DFT results

## MgGeP2 (I-42d), -2% biaxial strain in the (100) plane
LDA results
E$_{strained}$ − E$_{unstrained}$: 5.520 meV per atom
mean in-plane stress σ$_{∥}$ (positive = tensile): -2.073 GPa

## RbMg4Sb3 (P4/mmm)
PBEsol results
formation enthalpy: -0.47 eV atom⁻¹

## Ba3CaSe4 (P4/mmm)
PET-OMat-S (machine-learned potential) results
single-crystal elastic constant C44: 16.38 GPa
ν$_{VRH}$: 0.251
v$_{L}$ (polycrystal): 3.815 km/s
transverse acoustic velocity v$_{T}$ in polycrystalline form: 2.200 km/s
Debye temperature from elastic wave velocities: 222.3 K

## Cs1 Li1 O2 Zn1 (P3m1, no. 156)
LAK results
mean atomic volume: 15.4 Å³/atom

## K1 Mg1 O2 Rb1 (I4mm, no. 107)
LDA results
mean atomic volume: 20.6 Å³/atom

## Mg1 Nb2 Sc1 (P4/mmm, no. 123)
PBEsol+DMFT results
max. long-lived d moment (PM state): 0.189 μB
largest instantaneous d-shell magnetic moment: 1.811 μB
quasiparticle mass enhancement: 1.133

## Nb1 Pt2 Ta1 (C2/m, no. 12), (001) biaxial strain, ε = +1.6%
PBEsol results
remark: without LO-TO splitting
highest Γ-point phonon frequency: 213 cm⁻¹

## S1 Se3 Sr4 (Pmmm, no. 47)
r2SCAN+D3(BJ) results
formation enthalpy: -2.45 eV atom⁻¹

## Al7 As1 P3 Sb3 (R3m, no. 160)
r2SCAN results
D$_{calc}$: 3.497 g/cm³
average nearest-neighbor distance ⟨d$_{NN}$⟩: 2.462 angstrom
lattice constant a: 4.101 angstrom
lattice constant c: 70.63 angstrom
average distance from the Al site to its 4 nearest neighbors: 2.518 angstrom

## Hf2 In2 N1 (R$\bar{3}$m, no. 166)
rev-vdW-DF2 results
computed energy gap: 0.00 eV

## Co2 Ge1 S4 (I$\bar{4}$2m, no. 121), keeping the Mn$_{2}$GeS$_{4}$ lattice
PBEsol results
lowest zone-center optical phonon frequency (negative if imaginary): 128.5 cm⁻¹

## Sn2GeSi (C2), +2.4% uniaxial strain along [100], other dimensions held
PET-OMat-S (machine-learned potential) results
E$_{strained}$ − E$_{unstrained}$: 4.695 meV per atom
stress along the uniaxial loading direction (positive for tension): 2.173 GPa

## ZnCdInPN4 (Pc)
PBEsol results
transverse acoustic velocity v$_{T}$ in polycrystalline form: 3.345 km/s
Debye temperature from elastic wave velocities: 482.3 K

## F6 Nb1 Zn1 (P312, no. 149), (0001) biaxial strain, ε = +0.8%
PBEsol results
lowest zone-center optical phonon frequency (negative if imaginary): 108.3 cm⁻¹

## Sr2Mg2Zn2Si3Ge (C2), on the lattice of Sr2Mg2Au2Si3Ge
PET-MAD-S 1.6 (machine-learned potential) results
lowest zone-center optical phonon frequency (negative if imaginary): 90.99 cm⁻¹

## Ni4 Sb4 Ti2 Zr1 (I$\bar{4}$2m, no. 121), sheared by +4.5% between the [100] and [001] axes
r2SCAN results
E$_{strained}$ − E$_{unstrained}$: 7.873 meV per atom
shear stress component: 2.962 GPa

## Ba2 Pd2 Se1 Te1 (C2/m, no. 12)
HSE06 results
mean atomic volume: 27.4 Å³/atom

## Au2NaAg5 (Cmmm)
PBEsol results
computed energy gap: 0.00 eV

## L12 MnNi3 (Pm-3m), +1.6% biaxial strain in the (001) plane, other dimensions held
r2SCAN results
average nearest-neighbor distance ⟨d$_{NN}$⟩: 2.529 angstrom
minimum first-shell distance around Ni: 2.529 angstrom
maximum distance from Ni to its first-shell neighbors: 2.549 angstrom

## Ag2 Ga1 S1 Sc1 Se3 (P1, no. 1)
LDA results
formation enthalpy: -0.73 eV atom⁻¹

## Cs1 K1 Li2 Se2 (P4mm, no. 99)
PET-MAD-S 1.6 (machine-learned potential) results
lowest zone-center optical phonon frequency (negative if imaginary): 65.17 cm⁻¹
directionally averaged lattice thermal conductivity κ$_{L}$ at room temperature: 1.336 W/mK
lattice thermal conductivity perpendicular to the c axis at room temperature: 1.745 W/mK
lattice thermal conductivity κ$_{L}$ along c at room temperature: 0.517 W/mK
mean κ$_{lat}$ of the monoisotopic crystal at room temperature: 1.348 W/mK

## Ca2 Cl2 S1 (R$\bar{3}$m, no. 166)
PET-OMat-S+D3(BJ) (machine-learned potential) results
remark: without LO-TO splitting
highest Γ-point phonon frequency: 293 cm⁻¹

## LiLuS2 (I41/amd)
PBEsol results
formation enthalpy: -1.86 eV atom⁻¹

## Ca2 Cd1 Sr1 (P4mm, no. 99)
PBEsol results
single-crystal elastic constant C33: 25.69 GPa
single-crystal elastic constant C44: 16.41 GPa
direction-averaged Drude plasma frequency: 3.592 eV
ħω_p,ab: 3.587 eV
Drude plasma frequency for light polarized along c: 3.602 eV
bulk resistivity × MFP, directional mean: 18.30 10⁻¹⁶ Ω m²

## trigonal Se, (10$\bar{1}$0) biaxial strain, ε = -2%
rev-vdW-DF2 results
E$_{strained}$ − E$_{unstrained}$: 3.883 meV per atom
mean in-plane stress σ$_{∥}$ (positive = tensile): -1.184 GPa

## Al3P2N (I-4m2)
WC results
computed energy gap: 0.82 eV

## chalcopyrite CdSnAs$_{2}$, +1.6% equibiaxial strain in (110), other strain components zero
PBEsol results
average nearest-neighbor distance ⟨d$_{NN}$⟩: 2.648 angstrom
minimum first-shell distance around As: 2.646 angstrom
maximum distance from As to its first-shell neighbors: 2.667 angstrom

## Cs3 F1 O4 Se1 (P$\bar{4}$3m, no. 215)
PBEsol results
static relative permittivity: 7.2

## Be1 Cu2 Sn1 Te4 (I$\bar{4}$, no. 82), uniaxial [100] strain of -2.4%
r2SCAN results
E$_{strained}$ − E$_{unstrained}$: 2.358 meV per atom
stress along the uniaxial loading direction (positive for tension): -1.136 GPa

## epsilon-InSe, (0001) biaxial strain, ε = +1.2%
HSE06+D3(BJ) results
computed smallest direct gap: 0.916 eV
experiment: unstrained InSe (P-6m2): band gap = 1.31 eV (4 K, near-band-edge photoluminescence peak)

## Br2 Ca4 N1 P1 (P2/m, no. 10)
PBEsol results
Debye temperature from elastic wave velocities: 348.5 K

## Mg2LaHgP3 (P63/mmc)
HSE06 results
Debye temperature from elastic wave velocities: 312.7 K